First-principles data

r2SCAN run on Rh-Pd compound RhPd5 [P4/mmm, tetragonal], -2% (100) biaxial strain finished: cell length c = 11.41 Å, theoretical density = 12.12 g/cc, nearest-neighbor distance averaged over all atoms = 2.691 Å, shortest center-to-vertex distance in the Pd coordination polyhedron = 2.683 Å, distance from Pd to its farthest first-shell neighbor = 2.824 Å, (100) out-of-plane strain = 2.521 %
r²SCAN+D3(BJ) run on hafnium telluride Hf3Te2 [I4/mmm, tetragonal], uniaxial strain ∥ [100]: +1.5% finished: cell length c = 18.17 Å, theoretical density = 10.59 g/cc, nearest-neighbor distance averaged over all atoms = 2.941 Å, shortest center-to-vertex distance in the Hf coordination polyhedron = 2.923 Å, distance from Hf to its farthest first-shell neighbor = 3.737 Å, average transverse strain = -0.510 %; vs experimental value: unstrained Hf3Te2 (I4/mmm): a = 3.684, c = 17.901 Å (cell quoted from ICSD entry 75936)